DFT results

rev-vdW-DF2 predicts that a sheet of 1T-VTe2 in P-3m1 (4 layers) has a net magnetic moment μ of 0.24 μB/atom. GGA-PBE predicts that L10 NiFe in P4/mmm has a net magnetic moment μ of 1.62 μB/atom. Experimentally, Fe0.5Ni0.5 (alloy, Fm-3m) has a saturation moment per atom of 1.69 μB (experimental value quoted from Swartzendruber et al.). optB88-vdW predicts that the (110) surface of CrCo2Si in Fm-3m (3.9 Å film) has a net magnetic moment μ of 0.61 μB/atom. GGA-PBE predicts that nickel has a net magnetic moment μ of 0.65 μB/atom. When it is measured, the saturation moment per atom is 0.606 μB (at absolute zero). GGA-PBEsol predicts that a manganese aluminium boride MAB phase(100) slab (5.7 Å film) has a net magnetic moment μ of 0.51 μB/atom. GGA-PBE gives a rhombohedral NiPd(11-20) slab in R-3m, #166 (3.9 Å film) a net magnetic moment μ of 0.57 μB/atom. GGA-PBE predicts that orthorhombic BiF2N2V in Cmmm, #65 has a net magnetic moment μ of 0.18 μB/atom. GGA-PBE predicts that trigonal CoCu in P-3m1, #164 has a net magnetic moment μ of 0.79 μB/atom. DFT-LDA gives the (010) surface of CoFe in Cmmm (10.0 Å film) a net magnetic moment μ of 2.13 μB/atom. GGA-PBEsol predicts that orthorhombic vanadium(IV) oxide in Pnma, #62 has a net magnetic moment μ of 0.33 μB/atom. DFT-LDA predicts that a sheet of Fe2PBr in P4mm (4 layers) has a net magnetic moment μ of 1.12 μB/atom. r2SCAN meta-GGA gives an orthorhombic B4Fe2Mo(001) slab in Immm, #71 (12.5 Å film) a net magnetic moment μ of 0.42 μB/atom.